First-principles data

We ran DFT (LDA) on AgGaSO [#7] (P1 ordering, 50% unlike pairs) and found that its mean electron effective mass is 0.15 m_e. We ran DFT-PBEsol on Mn$_{4}$SnC$_{2}$As [#187] (remark: not the ground state) and found that its net magnetic moment is 0.8 μB/atom. When SnZnTe$_{2}$ [#156] is calculated with PBEsol+D3, the volume is 32 Å³/atom. When Mn$_{8}$Cr [#139] is calculated with DFT-PBEsol, the volume is 11 Å³/atom. When Ni5LiP [P4/mmm] (+4.5% uniaxial strain along [110], other dimensions held) is calculated with DFT-PBEsol, the density of states within about 0.2 eV of the Fermi level is 1.135 states/eV per atom, the spin polarisation near the Fermi level is -23.10 %, the largest spin moment on one atom is 0.173 μB, the energy relative to the unstrained cell is 17.54 meV/atom and the uniaxial stress, positive in tension is 10.68 GPa. When ZrSeTe [#1] is calculated with r²SCAN+D3(BJ), the lattice constant a is 7.554 Å, the lattice constant b is 7.657 Å, the lattice constant c is 7.761 Å, the density is 5.794 g/cm³, the mean distance to the nearest neighbour is 2.751 Å and the shortest distance from Zr to another atom is 2.666 Å. We ran hybrid DFT (HSE06) on Ta3W3Mo2 [Cmm2] and found that its calculated band gap is 0.0 eV. We ran hybrid DFT (HSE06) on Mo3Co3Ni2 [Pmm2] (on the lattice of Mo3Co3Pt2) and found that its calculated band gap is 0.0 eV. When AgSb$_{2}$Br$_{12}$ [#2] (under biaxial strain of +2.4% in the (001) plane, other dimensions fixed) is calculated with r²SCAN+D3(BJ), the mean distance to the nearest neighbour is 2.568 Å, the shortest distance from Br to its first shell of neighbours is 2.512 Å and the longest distance from Br to its first shell of neighbours is 2.770 Å. We ran HSE06+D3 on ordered Zr$_{0.75}$Ti$_{0.25}$S$_{2}$ [#166] (P = 2 GPa) and found that its lattice constant a is 7.140 Å, its lattice constant c is 17.36 Å, its density is 3.757 g/cm³, its mean distance to the nearest neighbour is 2.471 Å, its shortest distance from Zr to its first shell of neighbours is 2.526 Å and its longest distance from Zr to its first shell of neighbours is 2.539 Å. We ran DFT-PBEsol on V2CuAl2Ga [I4/mmm] and found that its volume is 13 Å³/atom. We ran DFT-PBEsol on W$_{7}$Co$_{6}$ [#166] ((10-10) biaxial strain, ε = -2.4%) and found that its density of states within about 0.4 eV of the Fermi level is 0.848 states/eV per atom, its energy relative to the unstrained cell is 25.67 meV/atom and its mean in-plane stress, positive in tension is -14.68 GPa. We ran DFT (LDA) on CrFe$_{2}$Ni$_{9}$ [#123] and found that its bulk modulus is 253 GPa. We ran SevenNet-0 (machine-learned potential) on TaMoRuIr5 [Pmm2] and found that its volume is 15 Å³/atom. We ran hybrid DFT (HSE06) on CrRhAs [#189] (++− spin pattern) and found that its calculated band gap is 0.0 eV. In experiments on CrRhAs (P-62m), the band gap is 0 eV (a metal, no gap). When Cd3Zn2Te4Se [Cm] (at 3 GPa) is calculated with hybrid DFT (HSE06), the mean electron effective mass is 0.11 m_e. When orthorhombic perovskite potassium metaniobate (P = 10 GPa) is calculated with AM05, the mean electron effective mass is 0.41 m_e. When K2PdHg2Cl8 [C2/m] is calculated with DFT-PBEsol (remark: doubtful), the mean electron effective mass is 1.42 m_e. We ran PET-MAD-S 1.6 (machine-learned potential) on Pd$_{4}$Cu$_{3}$Ag$_{2}$ [#71] and found that its bulk modulus is 134 GPa. We ran hybrid DFT (HSE06) on SrSi$_{4}$O$_{9}$ [#188] and found that its calculated smallest direct gap is 6.595 eV. We ran hybrid DFT (HSE06) on RbSc$_{5}$Te$_{8}$ [#12] (under uniaxial strain of +1% in the [100] direction) and found that its calculated band gap is 1.1 eV. We ran DFT-PBEsol on CdCr$_{2}$VO$_{6}$ [#146] (R3 ordering, 100% unlike pairs) and found that its density of states within about 0.4 eV of the Fermi level is 0.378 states/eV per atom, its spin polarisation near the Fermi level is 93.08 % and its largest spin moment on one atom is 2.507 μB. We ran HISS on alpha-O [C2/m] (at 4.5 GPa) and found that its largest spin moment on one atom is 0.660 μB. When AuZn3 [Pmm2] is calculated with HSEsol, the density of states within about 0.2 eV of the Fermi level is 0.189 states/eV per atom and the mean Fermi velocity is 14.20 10⁵ m/s.